Simulation summary

Within r2SCAN, the (10-1) surface of SrOs3RhB4 (P2) is found to have a work function of 2.5 eV. Within r2SCAN, Mn₂Ge (P6₃/mmc, hexagonal) is found to have a density of 7.01 g/cm³, an energy above competing phases of 29 meV/atom, a cohesive energy of 3.60 eV/atom and a states at Fermi level of 0.41 per eV per atom. Within r2SCANh, ZnGa2SnP4 (I-4) (remark: without LO-TO splitting) is found to have a highest zone-center phonon of 385 cm⁻¹. Within r2SCAN+rVV10, CuN₃ (I4₁/amd, tetragonal) is found to have a formation energy of 0.6 eV per atom. In the lab, it shows a formation enthalpy of 281 kJ/mol. Within r2SCAN+U, NiAs₂O₄(210) (P4₂/mbc, tetragonal) is found to have a surface energy of 0.5 J/m². Li₆B₇C₅ (P-62m, hexagonal) was studied in PBEsol, where its magnetic moment equals 0.0 μB per atom. CoCu3Al6 (P-3m1) (spin-orbit: if heavy) was studied in r2SCAN, where its phonon-limited resistivity at 300 K along the best direction in r2SCAN, with any correction for spin-orbit coupling equals 7.73 μΩ cm, its ratio of the highest to the lowest resistivity by direction in r2SCAN, with any correction for spin-orbit coupling equals 1.44, its phonon-limited resistivity at 77 K by Ziman's formula in r2SCAN, with any correction for spin-orbit coupling equals 0.80 μΩ cm, its rise of the phonon-limited resistivity with temperature at 300 K in r2SCAN, with any correction for spin-orbit coupling equals 0.402 % per K, its Drude lifetime of the electrons at 300 K in r2SCAN, with any correction for spin-orbit coupling equals 28.9 fs and its plasma energy in r2SCAN equals 4.43 eV. Within HSE06 with spin-orbit coupling, SbSeS₅ (P1, triclinic) is found to have a density-of-states mass of the n side's electrons of 1.88 mₑ and a calculated excess of its least direct gap over that gap of 0.02 eV. SnGa₂ZnAs₄ (I-4, tetragonal) was studied in r2SCAN+rVV10, where its formation energy equals -0.3 eV per atom. Within r2SCAN, MgCuSn (F-43m) is found to have a width of the clear window above the lowest plasmon of 0.02 eV, a width of the hyperbolic range of photon energy of 0.00 eV, a chroma C* of 39, a lightness L* of 55, a redness a* of 23 and a yellowness b* of -31. Within r2SCAN+rVV10, Ag₃Ba₂KTe₆ (Pmmn, orthorhombic) is found to have a magnetic moment of 0.0 μB per atom. ZnK₂Te₂ (Ibam, orthorhombic) was studied in r2SCAN+rVV10 with the gap of HSE06, with independent particles, where its film's extinction coefficient k at 248 nm equals 1.40 and its film's refractive index n at 248 nm equals 3.15. Within r2SCAN+rVV10, NdNOF4 (P21/m) is found to have a density of 4.47 g/cm³ and an energy above competing phases of 31 meV/atom. Within r2SCAN, ZrW2O8 (P213) is found to have a magnetic moment of 0.0 μB per atom. PbPtTi₆ (Pm-3, cubic) was studied in r2SCAN, where its volume equals 17 Å³ per atom. BNH₂ (Pmma, orthorhombic) (start: r²SCAN) was studied in GW (G0W0 from r2SCAN), where its calculated band gap equals 5.5 eV. Nb₃TaNi₄Sb₄O₂₄ (P1, triclinic) was studied in r2SCAN+U, where its density equals 6.45 g/cm³ and its energy above competing phases equals 54 meV/atom. Within Boltzmann equation in r2SCAN, Li₆C₃Cl₂ (Pbca, orthorhombic) is found to have a share of the lattice thermal conductivity that is tunnelling between modes at 300 K by the Boltzmann equation in r2SCAN of 35.79 %, a ratio of the best direction's lattice thermal conductivity to the worst's at 300 K by the Boltzmann equation in r2SCAN of 1.20, a lattice thermal conductivity in its worst direction at 300 K by the Boltzmann equation in r2SCAN of 1.59 W/(m K), a mean width of the phonons, as a share of their frequency, at 300 K by the Boltzmann equation in r2SCAN of 5.58 % and a mean lattice thermal conductivity in r2SCAN at 300 K of 1.8 W/(m K). Rb₂BrCl₅ (Pmn2₁, orthorhombic) was studied in r2SCAN+rVV10, where its magnetic moment equals 0.0 μB per atom. Bi₄Ra₃O₁₂ (P4/mmm, tetragonal) was studied in r2SCAN, where its magnetic moment equals 0.0 μB per atom. Within r2SCAN+D4, 1T-TiSe₂ is found to have a bulk modulus of 33 GPa. NiSrH₃ (Pm-3m, cubic) was studied in r2SCAN, where its volume equals 10 Å³ per atom. Within r2SCAN, Sr4La5C18 (C2/m) is found to have a shear modulus of 35 GPa and a Young's modulus of 92 GPa. MoSe₂ (P-6m2, hexagonal) was studied in HSE06, where its calculated least direct gap equals 1.84 eV and its calculated band gap with spin-orbit coupling equals 1.37 eV. Experimentally, MoSe2 (2H, P63/mmc) has a smallest direct gap of 1.69 eV (single crystal, 77 K, A exciton series limit, E perpendicular to c, exciton absorption series). Experimentally, MoSe2 (P-6m2) has an optical gap of 1.55 eV (film, 1 layer, photoluminescence peak).